First-principles data

Crystal, Space group, System, Functional, Remark, Result, observed
HgAlSbTe, R3m, temperature: 300, Boltzmann equation in PBEsol, -, "mean lattice thermal conductivity at 300 K by the Boltzmann equation in PBEsol 2.41 W/(m K); lattice thermal conductivity in its worst direction at 300 K by the Boltzmann equation in PBEsol 1.63 W/(m K); ratio of the best direction's lattice thermal conductivity to the worst's at 300 K by the Boltzmann equation in PBEsol 1.71; mean width of the phonons, as a share of their frequency, at 300 K by the Boltzmann equation in PBEsol 3.40 %; share of the lattice thermal conductivity that is tunnelling between modes at 300 K by the Boltzmann equation in PBEsol 2.13 %", -
Sc2CuAl3, "R-3m, No. 166", -, anisotropic Eliashberg theory in r2SCAN, -, "superconducting temperature by anisotropic Eliashberg theory in r2SCAN, with any correction for spin-orbit coupling 0.0 K", -
AlTi2O5, "Cmcm, No. 63", -, "r2SCAN, harmonic", -, "highest phonon at Γ without the LO shift by r2SCAN 801 cm⁻¹; most imaginary phonon (negative, or 0 if there is none) by r2SCAN -204 cm⁻¹; lowest optical phonon at Γ (negative if imaginary) by r2SCAN -21 cm⁻¹; top of the phonon spectrum by r2SCAN 819 cm⁻¹; lowest phonon among the waves that double the cell (negative if imaginary) by r2SCAN -187 cm⁻¹", -
LaRhBi2, "P4/nmm, No. 129", -, "Meep, on r2SCAN+rVV10", -, wire-grid extinction ratio at 193 nm 20.6 dB; wire-grid transmittance at 193 nm 28 %, -
Ti3GeN2, "P63/mmc, No. 194", -, isotropic Eliashberg theory in r2SCAN, -, "superconducting temperature by isotropic Eliashberg theory in r2SCAN, with any correction for spin-orbit coupling 3.1 K", -
Dy2Hg3, "I4/mmm, No. 139", (110) facet, DFT (r2SCAN), -, work function 3.62 eV, -
La2O3, "P1, No. 1", NM calculation, DFT (r2SCAN), -, density 6.04 g/cm³; cohesive energy 6.89 eV/atom, "La2O3 (P-3m1): density = 6560 kg/m³, cohesive energy = 7.03 eV per atom (with the zero-point motion left in, extrapolated to 0 K, from enthalpies of formation and atomisation)"
TiO(SO4), Pna21, -, DFT (r2SCAN), -, volume 13.3 Å³ per atom, "TiO(SO4) (Pnma): volume = 12.95 Å³/atom (298 K, diffraction)"
ErCdGa, "P-62m, No. 189", -, DFT (r2SCAN), -, ratio of the second-greatest to the greatest of the three principal plasma energies 0.52; share of sunlight that a flat surface absorbs 43 %; transmittance of daylight through a film 10 nm thick 18 %; plasmonic quality −ε1/ε2 at 633 nm 0.00; reflectance at 633 nm 55 %; contrast of the reflectance between polarisations at 633 nm 7 points, -
VSb3O7, "P-1, No. 2", -, DFT (PBEsol), -, calculated band gap 2.25 eV, -
KCuSe2, "Pnma, No. 62", -, r2SCAN with spin-orbit coupling, -, separation of the Weyl points nearest the Fermi level by r2SCAN 0.00 Å⁻¹, -
Cs2ZnZrSe4, Fddd, -, r2SCAN+rVV10, -, shear modulus 7 GPa; Young's modulus 18 GPa, -
A15 Nb3Ga, Pm-3n, (310) surface, DFT (r2SCAN), -, surface energy 2.17 J/m², -
Tc2N, "P63/mmc, No. 194", (0001) facet, DFT (r2SCAN), -, surface energy 1.63 J/m², -
Ba3Sb2P, "P-62m, No. 189", -, "strained cells' levels (r2SCAN, without spin-orbit coupling)", -, electrons' deformation potential 2.8 eV, -
WC-type OsB, -, -, "the Boltzmann equation for a metal (on r2SCAN's electron-phonon coupling, with PBEsol's spin-orbit correction)", -, "mean free path of electrons at 300 K in r2SCAN, with any correction for spin-orbit coupling 13.4 nm; phonon-limited resistivity at 300 K in r2SCAN, with any correction for spin-orbit coupling 7.98 μΩ cm; resistivity at 300 K of a square wire 8 nm wide in r2SCAN, with any correction for spin-orbit coupling 13.9 μΩ cm; Drude lifetime of the electrons at 300 K in r2SCAN, with any correction for spin-orbit coupling 14.5 fs; ratio of the highest to the lowest resistivity by direction 1.95; phonon-limited resistivity at 300 K along the best direction 6.68 μΩ cm", -
Ag2PbS3, P21/c, -, DFT (r2SCAN), -, volume 25.9 Å³ per atom, -
ZrFe3Si2, P6/mmm, (11-21) surface, DFT (r2SCAN), -, work function 4.19 eV, -
ordered CdTe0.5Se0.5, "R3m, No. 160", -, "AMSET without the carriers' screening of phonons (r2SCAN's bands fitted to HSE06's, with spin-orbit coupling)", -, mobility of electrons at 600 K by AMSET 184 cm²/(V s); peak power factor with electrons at 600 K by AMSET 4.0 μW/(cm K²); Seebeck coefficient with 10¹⁹ electrons per cm³ at 600 K by AMSET -135 μV/K; peak figure of merit with electrons at 600 K for an assumed lattice 0.20; mobility of electrons at 600 K by AMSET along the second-best axis 187 cm²/(V s); rate at which polar phonons scatter electrons in the pure crystal at 600 K 74.7 per ps, -
MgBeSn2As4, "I-4, No. 82", -, r2SCAN+rVV10, -, volume 24.6 Å³ per atom, -
Re2N, "P63/mmc, No. 194", "gap: HSE06, wavelength: 365, period: 100, width: 30, height: 220", "Meep, on r2SCAN", a lower bound, wire-grid extinction ratio at 365 nm 66.7 dB, -
chalcopyrite CuGaS2, -, -, "an optimally tuned hybrid (PBE-based, with a spin-orbit correction)", -, "calculated excess of the least direct gap over the band gap, by the optimally tuned hybrid 0.00 eV", -
α-PdBi2, C2/m, -, r2SCAN+rVV10, -, magnetic moment 0.00 μB per atom, -
smithsonite (ZnCO3), R-3c, temperature: 300, Boltzmann equation in the hybrid HSE06, -, "mean lattice thermal conductivity at 300 K by the Boltzmann equation in HSE06 4.24 W/(m K); lattice thermal conductivity in its worst direction at 300 K by the Boltzmann equation in HSE06 4.19 W/(m K); ratio of the best direction's lattice thermal conductivity to the worst's at 300 K by the Boltzmann equation in HSE06 1.03; mean width of the phonons, as a share of their frequency, at 300 K by the Boltzmann equation in HSE06 2.74 %; share of the lattice thermal conductivity that is tunnelling between modes at 300 K by the Boltzmann equation in HSE06 8.34 %", "thermal conductivity = 3.31 W/(m K) (polycrystal, 99% dense, 308 K, measured on a machined disk)"
Hf4S, "P2/c, No. 13", -, DFT (r2SCAN), -, volume 21.1 Å³ per atom, -
Fe7Pt, Im-3m, -, r2SCAN+DMFT at 600 K with a fixed double counting, -, paramagnet's power factor at 600 K by DMFT 0.0 μW/(cm K²), -
MnPd2Ag, "I4/mmm, No. 139", (213) facet, DFT (r2SCAN), -, surface energy 1.49 J/m², -
InGeTe3, "P-31m, No. 162", -, AMSET (on HSE06's bands), -, mobility of electrons in the photodiode 92.6 cm²/(V s); mobility of holes in the photodiode 223.4 cm²/(V s), -
Cu2SiTe2S, Cmc21, -, DFT (r2SCAN), -, formation energy -0.19 eV per atom, -
Li2CeP2, "P-3m1, No. 164", -, the Bethe-Salpeter equation for an X-ray absorption spectrum (on r2SCAN's bands), -, cross-section at the first peak of the P K edge by the Bethe-Salpeter equation 0.17 Mb, -
Cu2HgSiTe2Se2, "Fmm2, No. 42", temperature: 300, Boltzmann equation in r2SCAN+rVV10, -, "mean lattice thermal conductivity at 300 K by the Boltzmann equation in r2SCAN 0.96 W/(m K); lattice thermal conductivity in its worst direction at 300 K by the Boltzmann equation in r2SCAN 0.83 W/(m K); ratio of the best direction's lattice thermal conductivity to the worst's at 300 K by the Boltzmann equation in r2SCAN 1.26; mean width of the phonons, as a share of their frequency, in r2SCAN with dispersion forces at 300 K 4.5 %; share of the lattice thermal conductivity that is tunnelling between modes in r2SCAN with dispersion forces at 300 K 10.48 %", -
La3As2O, "Pnma, No. 62", (001) facet, r2SCAN+rVV10, -, surface energy 0.92 J/m², -